DFT results

Eu3F4S2 (space group I4/mmm) / DFT-PBE / average volume per atom: 17.5 A^3/atom
bismuth copper palladium oxide BiCu2Pd4O8 (space group I4/mmm) / DFT-r2SCAN / average volume per atom: 14.4 A^3/atom
trippkeite As2CuO4 / DFT-r2SCAN / average volume per atom: 14.9 A^3/atom [lab value: volume 14.69 Å³/atom (diffraction)]
silver barium indium oxide AgBa2InO4 (space group P4/mmm) / r2SCAN+rVV10 / average volume per atom: 18.4 A^3/atom
vanadium carbide V4C3 (space group Pm-3m) / DFT-r2SCAN / average volume per atom: 9.9 A^3/atom
rhodium iridium sulfide RhIr3S6 (space group Pc) / DFT-r2SCAN / average volume per atom: 15.8 A^3/atom
Ca2CuFeN2 (space group P42/mcm) / DFT-r2SCAN / average volume per atom: 15.4 A^3/atom
cesium rubidium lithium silicide CsRbLi2Si4 (space group Imma) / DFT-r2SCAN / average volume per atom: 29.6 A^3/atom